monoclinic ZrRb₂Se₃ [C2/c, No. 15]; r2SCAN+rVV10; elongation of the Wulff shape 1.03; Wulff shape flatness 1.27; relative area of the most exposed facet family in the Wulff construction 22 %; average surface energy of the equilibrium crystal shape 0.33 J m⁻²; energy of formation for a particle 5 nanometres in size -1.496 eV per atom; Wulff crystal sphericity 0.94
YZr5N4 [C2/m]; the RPA on formation and cohesion (on r2SCAN's orbitals) (remark: from hcp Zr); formation energy in the random phase approximation -1.47 eV per atom
hexagonal GaCu₃Nb₂ [P6₃/mmc, No. 194], (112̄0) surface; DFT-r2SCAN; E_vac − EF 4.55 eV
Ba7PbW8O32 [I-4]; B3LYP; magnetic moment 0.00 μB per atom
rhombohedral SnCaF₆ [R3̄, No. 148]; a hybrid's calculation of manganese's light (HSE06 ΔSCF on r2SCAN+U's structure, scaled to measurement); photon energy of Mn(II) emission 2.33 eV
LiBeBO3 [P-1], (001) surface; r2SCAN+rVV10; electron affinity (semilocal DFT) -0.18 eV; ionisation potential from a semi-local functional 6.81 eV
TiGe [Pnma], (210) surface; r2SCAN+rVV10; E_vac − EF 4.41 eV
trigonal Ge₂Te₃ [P3̄1c, No. 163]; DFT-HSE06; calculated bandgap energy 1.06 eV
hexagonal Ga₁₂Pt₇Sr₂ [P6̄, No. 174], Ne interstitial; DFT-r2SCAN (remark: with the framework broken); binding energy of a single interstitial Ne atom -2.06 eV
triclinic VSr₁₁Ba₂₄O₃₆ [P1, No. 1]; DFT-r2SCAN; K0 76 GPa
orthorhombic W₃Y₂O₁₂ [Pbcn, No. 60], Ag interstitial; the study of a defect (r2SCAN, against HSE06's band edges); E_f(defect) at EF = (EV + EC)/2 for the most favorable chemical potentials 0.74 eV; midgap interstitial formation energy E_form relative to the elemental phase 0.74 eV
tetragonal GaCuPd₄P [P4/mmm, No. 123], (112) surface; DFT-r2SCAN (remark: on (112), next to Pd); r²SCAN barrier height ΔE‡ for dissociating adsorbed H₂S 0.31 eV; r2SCAN transition-state energy for H₂S dissociation -0.29 eV; r2SCAN dissociative adsorption energy of H₂S (adjacent fragments) -0.72 eV
monoclinic VTi₂O₄ [C2/m, No. 12]; r2SCAN+U (remark: the magnetic order is undecided); highest magnetic moment on any atom 2.09 μB; μ0M 0.72 T; modulus of the electron spin polarization P(EF) 100 %; FM stabilisation energy against the most favourable competing order 4 meV per magnetic atom
trigonal ZnRhTi [P3̄m1, No. 164], (011̄2) surface; DFT-r2SCAN; specific surface energy 1.84 J m⁻²
tetragonal Mo₁₁Ta₅ [P4/mmm, No. 123], (110) surface; the study of adsorption in HSE06+D4 (starting from r2SCAN's structures); H* adsorption energy ΔE_ads (hybrid DFT, HSE06+D4) -1.09 eV
hexagonal Lu₅Si₃C [P6₃/mcm, No. 193], (101̄1) surface; DFT-r2SCAN; specific surface energy 1.36 J m⁻²
monoclinic Zn₂MgSe₃ [Cc, No. 9]; G0W0@r2SCAN; offset of the lowest direct bandgap above the fundamental bandgap in one-shot GW before excitonic corrections 0.00 eV
anti-ThCr2Si2-type BiGd₂O₂; r2SCAN, for its lowest face; γs 0.82 J m⁻²; work function Φ 3.31 eV
rhombohedral Sr₃YB₃O₉ [R3̄, No. 148]; DFT-r2SCAN; magnetic moment 0.00 μB per atom
cryolite-type YK₃F₆ [P2₁/c, No. 14]; DFT-r2SCAN; mean atomic volume 18.5 Å³ per atom
tetragonal ZnCd₃S₄ [I4̄2m, No. 121]; DFT-r2SCAN; ε∞ (r2SCAN) 5.50
tetragonal Bi₂CoLa₄ [I4/mmm, No. 139]; r2SCAN+rVV10; magnetic moment 0.00 μB per atom
tetragonal CaLi₂GeO₄ [I4̄2m, No. 121]; DFT-HSE06; calculated bandgap energy 6.21 eV
orthorhombic MnZrB₄ [Pbam, No. 55]; revTPSS; mean atomic volume 8.7 Å³ per atom